Computed values

## NaLaTa2O7 [P4/mmm, No. 123]
SevenNet-l3i5 (machine-learned potential) results
lowest q = 0 optical phonon frequency ν_opt (minus sign if imaginary): -118.0 1/cm

## YHF2 [P4/mmm, No. 123]
SevenNet-0 (machine-learned potential) results
remark: without LO-TO splitting
highest Γ-point phonon frequency: 1830 1/cm

## LuYAg6 [R-3m, No. 166]
GGA-PBEsol results
E_f: -0.23 eV/atom

## titanium(IV) oxide [P4_2/nmc, No. 137], under 8 GPa pressure
DFT-LDA results
atomic volume: 9.0 A^3/atom
measured: TiO2 (P42/mnm) at ambient pressure: volume = 10.41 Å³/atom (diffraction)